Calculated properties

Crystal; Symmetry; System; Theory; Remark; Result; lab value
hexagonal AsTe; P63/mmc; -; DFT (PBEsol); -; cell volume per atom 24.9 A^3/atom; -
monoclinic Hf3ZrNb2C3N3; Pm; -; DFT (PBEsol); -; "volumetric mass density 10.71 g/cm3; ⟨d_NN⟩ 2.224 angstrom; unit-cell parameter a 5.551 angstrom; lattice parameter b 3.196 angstrom; cell length c 7.780 angstrom; β (conventional cell) 90.02 °"; -
diamond cubic silicon; -; (111) slab, 15.7 Å thick hydrogen-passivated film; DFT (PBE); -; electron affinity 3.83 eV; -
Sn2GeSe6; C2/m; -; HSE06+D3(BJ); doubtful: the step to a band edge, which was taken from another method's bands, may not hold here; calculated VBM–CBM gap 0.63 eV; -
trigonal SnSi5C6; P3m1; antimony substitutional on silicon (site 2 of 5), 1 out of 20; HSE03; doubtful: the moment doesn't fit the electron count, so bands are partly filled on this k-mesh; "calculated widest DOS gap near the Fermi level E_F 1.440 eV; calculated highest occupied to lowest unoccupied eigenvalue gap 0.000 eV; total spin moment m_s of the cell 0.500 μ_B; max. atomic spin moment m_s 0.007 μ_B"; -
orthorhombic TiMo2RuN2; Imm2; (100) slab, slab thickness = 8.3 Å; DFT (PBEsol); -; electron work function 4.09 eV; -
tetragonal FeCoNi; I4mm; platinum substitutional on cobalt, 1 out of 9; DFT (PBE); doubtful: it includes the strain energy of another functional's geometry; substitutional energy -0.36 eV; -
MoSSe; -; arsenic substitutional on sulfur in a sheet, 25% As doping; PW91; -; "calculated widest DOS gap near the Fermi level E_F 1.495 eV; calculated highest occupied to lowest unoccupied eigenvalue gap 0.000 eV"; -
cubic Ru3Sb; Pm-3m; neutral ruthenium-on-antimony antisite, supercell of 32 atoms; DFT (PBEsol); -; near-Fermi-level density of states (DOS, window half-width ≈ 0.4 eV) 1.344 states/eV per atom; -
orthorhombic CdZnTeSe; Pmm2; -; MACE-MPA-0+D3(BJ) (machine-learned potential); -; cell volume per atom 28.6 A^3/atom; -
MgZn3O4; Pm; Ni substituting for Zn (site 2 of 6), 1 in 12; r2SCAN+rVV10; doubtful: it includes the strain energy of another functional's geometry; substitutional energy 1.74 eV; -
orthorhombic Al3P2As; Imm2; (010) slab, slab thickness = 17.6 Å; r2SCAN meta-GGA; -; electron affinity 4.39 eV; -
orthorhombic GeSi3O8; Cmmm; -; LAK; -; "calculated widest DOS gap near the Fermi level E_F 5.047 eV; calculated highest occupied to lowest unoccupied eigenvalue gap 5.047 eV"; -
alpha-PbO2-type germanium dioxide; Pbcn; -; MACE-MPA-0 (machine-learned potential); -; cell volume per atom 9.6 A^3/atom; GeO2 (P42/mnm): volume 9.26 Å³/atom (diffraction)
2H-silicon carbide; -; (10-10) slab, 8.0 Å thick hydrogen-passivated film; HSE06 hybrid DFT; -; E_vac − E_VBM 5.59 eV; -
Hg4Se3S; P-43m; -; Stillinger-Weber (force field); -; cell volume per atom 27.4 A^3/atom; -
SnGe3N2Br2; -; sheet; SCAN; doubtful: it includes the strain energy of another functional's geometry; alloy formation energy referenced to the corresponding Sn2NBr and Ge2NBr sheets 15.97 meV per atom; -
Au; Im-3m; (110) surface, 9.3 Å film; AM05; -; near-Fermi-level density of states (DOS, window half-width ≈ 0.2 eV) 0.327 states/eV per atom; -
C54 titanium digermanide; -; (100) slab, slab thickness = 5.0 Å; PBE+rVV10L; -; electron work function 4.02 eV; -
tetragonal Al3PAs2; I-4m2; neutral vacant phosphorus site, supercell of 30 atoms; r2SCAN meta-GGA; -; "total spin moment m_s of the cell 0.999 μ_B; max. atomic spin moment m_s 0.047 μ_B"; -
tetragonal bismuth vanadate; P4/nbm; -; DFT (PBEsol); -; formation enthalpy -1.96 eV atom⁻¹; -
orthorhombic Ru2Cl3Br3; Amm2; neutral ruthenium-on-chlorine antisite (site 1 of 2), supercell of 32 atoms; DFT-LDA; -; near-Fermi-level density of states (DOS, window half-width ≈ 0.4 eV) 0.720 states/eV per atom; -
triclinic NaLiAg8Cl10; P-1; -; DFT (PBE); -; average distance from Li to its 6 nearest neighbors 2.684 angstrom; -
trigonal SiGe3O8; P3m1; -; DFT (PBEsol); -; calculated VBM–CBM gap 3.43 eV; -
beta-cristobalite SiO2; I-42d; -; DFT (PBEsol); -; cell volume per atom 15.2 A^3/atom; SiO2 (P3121): volume 12.62 Å³/atom (diffraction)
B2 iron rhodium; Pm-3m; (110) slab, slab thickness = 12.8 Å; optB88-vdW; -; electron work function 4.77 eV; -
YTh3P8; Pm; -; DFT (PBEsol); -; calculated VBM–CBM gap 0.00 eV; -
orthorhombic Y4SO5; P21212; -; DFT-LDA; doubtful: it includes the strain energy of another functional's geometry; mixing enthalpy with respect to Pbcn Y2O3 and Pbcn Y2S3 62.74 meV per atom; -
Y4BiSb3; Pm-3m; -; MACE-MPA-0 (machine-learned potential); -; cell volume per atom 30.5 A^3/atom; -
InSb; Cmcm; Cd substituting for In (next to 6 Sb), 1 in 12; WC; -; near-Fermi-level density of states (DOS, window half-width ≈ 0.4 eV) 0.400 states/eV per atom; -
hexagonal Ti3MnO8; P63mc; -; DFT (PBE); -; max. atomic spin moment m_s 2.743 μ_B; -
monoclinic Sb4SSe2Te3; Cm; -; PET-MAD-S 1.6+D3(BJ) (machine-learned potential); -; formation enthalpy -0.23 eV atom⁻¹; -